In experiments on RuSi (P213), the band gap is 0.31 eV (activated resistivity). Calculations on orthorhombic ruthenium monosilicide (RuSi) (Pmmn, #59) with hybrid DFT (HSE06) yield a theoretical band-gap energy of 0.00 eV.

Experiment gives unstrained VO2 (phase not stated) an optical gap of 0.6 eV (semiconducting low-temperature phase, approximate, gradual absorption edge, optical absorption). With DFT (PBEsol), we obtain for rutile VO2 (P42/mnm) (+3.38% shear strain between [110] and [001]) a theoretical band-gap energy of 0.00 eV.

Calculations on PdSBr (C2/m) with evGW@r2SCAN yield a theoretical band-gap energy of 2.00 eV.

Calculations on tetragonal Ca3In2O6 (I4/mmm, #139) (at 12 GPa) with DFT (PBEsol) yield a theoretical band-gap energy of 1.19 eV.

Calculations on tetragonal YTiPt6 (P4/mmm, #123) (+3.38% shear strain between [110] and [001]) with hybrid DFT (HSE06) yield a theoretical band-gap energy of 0.00 eV.

With HSE06+D3, we obtain for LiO2Br (P42/ncm) (+2.4% biaxial strain in the (001) plane, other dimensions held) a theoretical band-gap energy of 3.33 eV.

With hybrid DFT (HSE06), we obtain for trigonal Co2Al2Sn (P-3m1, #164) (on the lattice of Co2Al2Ge) a theoretical band-gap energy of 0.00 eV.

With hybrid DFT (HSE06), we obtain for tetragonal LiAgSnN2 (P-4m2, #115) a theoretical band-gap energy of 0.25 eV.

With vdW-DF-cx, we obtain for tetragonal TiNbN (P4/nmm, #129) (on the lattice of ZrNbN) a theoretical band-gap energy of 0.00 eV.

Calculations on Li3NbO4 (P2/c) with RS-DDH yield a theoretical band-gap energy of 6.32 eV.

Calculations on orthorhombic La3TiO4Cl5 (Pnma, #62) with DD-r2SCANH+SOC yield a theoretical band-gap energy of 5.94 eV.

Calculations on orthorhombic CoNi (Pmma, #51) (at 20 GPa) with hybrid DFT (HSE06) yield a theoretical band-gap energy of 0.00 eV.